DFT results

Formula, Space group, Case, Theory, Result, expt.
La2PdTi3O10, I-4m2, -, PBEsol, density 5.976 g/cm³; mean distance to the nearest neighbour 1.986 Å; lattice constant a 3.845 Å; lattice constant c 25.85 Å; mean distance from the Pd site to its 4 nearest neighbours 1.980 Å, -
Ge2SbNbO6, Amm2, -, PBEsol, density 5.034 g/cm³; mean distance to the nearest neighbour 1.944 Å; lattice constant a 6.266 Å; lattice constant b 3.684 Å; lattice constant c 13.03 Å; mean distance from the Ge site to its 5 nearest neighbours 2.282 Å, -
Ge2Y2Te5, P-3m1, -, rVV10, density 5.508 g/cm³; mean distance to the nearest neighbour 3.032 Å; lattice constant a 4.365 Å; lattice constant c 17.56 Å; mean distance from the Y site to its 6 nearest neighbours 3.122 Å, -
3C-SiC, F-43m, -, PBE, density 3.171 g/cm³; mean distance to the nearest neighbour 1.896 Å; lattice constant a 4.379 Å; mean distance from the Si site to its 4 nearest neighbours 1.896 Å, "density 3.21 g/cm³ (3C), a = 4.36 Å (β, cubic, 300 K)"
YAlN2, R-3m, -, PBEsol, density 5.295 g/cm³; mean distance to the nearest neighbour 2.201 Å; lattice constant a 3.195 Å; lattice constant c 15.32 Å; mean distance from the Al site to its 6 nearest neighbours 2.154 Å, -
AuMn2TiO4, Pmmm, -, LDA, density 7.806 g/cm³; mean distance to the nearest neighbour 2.023 Å; lattice constant a 2.968 Å; lattice constant b 4.030 Å; lattice constant c 7.448 Å; mean distance from the Ti site to its 6 nearest neighbours 1.978 Å, -
Cu2HgTiS4, I-42m, -, PBEsol, density 5.321 g/cm³; mean distance to the nearest neighbour 2.308 Å; lattice constant a 5.425 Å; lattice constant c 10.68 Å; mean distance from the Ti site to its 4 nearest neighbours 2.286 Å, -
ZnSnO2, P4mm, -, PBE+D3(BJ), density 5.350 g/cm³; mean distance to the nearest neighbour 2.076 Å; lattice constant a 3.888 Å; lattice constant c 4.437 Å; mean distance from the Zn site to its 4 nearest neighbours 2.021 Å, -
MgHgZnTe3, C2221, -, PBEsol, density 5.848 g/cm³; mean distance to the nearest neighbour 2.718 Å; lattice constant a 6.290 Å; lattice constant b 19.27 Å; lattice constant c 6.308 Å, -
LiScAs2O7, C2, -, PBE, density 3.650 g/cm³; mean distance to the nearest neighbour 1.775 Å; lattice constant a 6.890 Å; lattice constant b 8.677 Å; lattice constant c 4.925 Å; β of the conventional cell 104.2 °, "a = 6.79, b = 8.532, c = 4.845 Å (single crystal, 293 K, single-crystal X-ray diffraction, on the paper's own axes)"
RuNiCu3, I4mm, -, PBE, density 9.552 g/cm³; mean distance to the nearest neighbour 2.532 Å; lattice constant a 2.551 Å; lattice constant c 18.73 Å; mean distance from the Cu site to its first shell of neighbours 2.682 Å, -
InAlAsSb, Ima2, Cm order, PBEsol, density 4.924 g/cm³; mean distance to the nearest neighbour 2.577 Å; lattice constant a 8.630 Å; lattice constant b 8.650 Å; lattice constant c 12.23 Å, -
NbCoNiSi2, I-4m2, -, PBEsol, density 7.054 g/cm³; mean distance to the nearest neighbour 2.330 Å; lattice constant a 3.557 Å; lattice constant c 9.923 Å; mean distance from the Nb site to its 16 nearest neighbours 2.909 Å, -
W3NbS6Se2, P3m1, -, PBE+D3(BJ), density 7.547 g/cm³; mean distance to the nearest neighbour 2.443 Å; lattice constant a 3.221 Å; lattice constant c 24.36 Å; mean distance from the Nb site to its 6 nearest neighbours 2.448 Å, -
ordered Si0.5Ge0.5, P63/mmc, -, PBEsol, density 4.727 g/cm³; mean distance to the nearest neighbour 2.606 Å; lattice constant a 3.723 Å; lattice constant c 5.895 Å; shortest distance from Si to another atom 2.606 Å, -
Ga2SbCl, R-3m, -, PBEsol, density 5.123 g/cm³; mean distance to the nearest neighbour 2.838 Å; lattice constant a 4.148 Å; lattice constant c 19.36 Å; mean distance from the Ga site to its 6 nearest neighbours 2.892 Å, -
Pb2SnS3, P-3m1, -, PBEsol, density 6.960 g/cm³; mean distance to the nearest neighbour 2.913 Å; lattice constant a 4.136 Å; lattice constant c 10.13 Å; mean distance from the S site to its 6 nearest neighbours 2.925 Å, -
MgCrSi, C2, -, PBEsol, density 3.738 g/cm³; mean distance to the nearest neighbour 2.495 Å; lattice constant a 4.716 Å; lattice constant b 9.513 Å; lattice constant c 6.322 Å; β of the conventional cell 101.1 °, -
SbB7N8, Imm2, -, PBE+D3(BJ), density 3.179 g/cm³; mean distance to the nearest neighbour 1.508 Å; lattice constant a 2.613 Å; lattice constant b 25.87 Å; lattice constant c 4.783 Å; mean distance from the Sb site to its 3 nearest neighbours 1.834 Å, -
HfSnS4, P3m1, -, PBE+D3(BJ), density 5.295 g/cm³; mean distance to the nearest neighbour 2.557 Å; lattice constant a 3.632 Å; lattice constant c 11.68 Å; mean distance from the Hf site to its 6 nearest neighbours 2.543 Å, -
In4GaN3As2, R3m, 20 GPa, PBE, density 7.521 g/cm³; mean distance to the nearest neighbour 2.186 Å; shortest distance from In to its first shell of neighbours 2.059 Å; longest distance from In to its first shell of neighbours 2.858 Å; change in volume -19.91 %, -
TaSbSe5, I4mm, -, PBEsol, density 3.703 g/cm³; mean distance to the nearest neighbour 2.486 Å; lattice constant a 6.497 Å; lattice constant c 14.82 Å; mean distance from the Se site to its 2 nearest neighbours 2.625 Å, -
InBPBi, Pmm2, -, PBE, density 6.482 g/cm³; mean distance to the nearest neighbour 2.253 Å; lattice constant a 3.288 Å; lattice constant b 4.134 Å; lattice constant c 6.889 Å; mean distance from the B site to its 4 nearest neighbours 2.222 Å, -
Hf2ZrMoN4, P2/m, -, PBEsol, density 11.22 g/cm³; mean distance to the nearest neighbour 2.212 Å; lattice constant a 5.444 Å; lattice constant b 3.170 Å; lattice constant c 5.469 Å; β of the conventional cell 109.8 °, -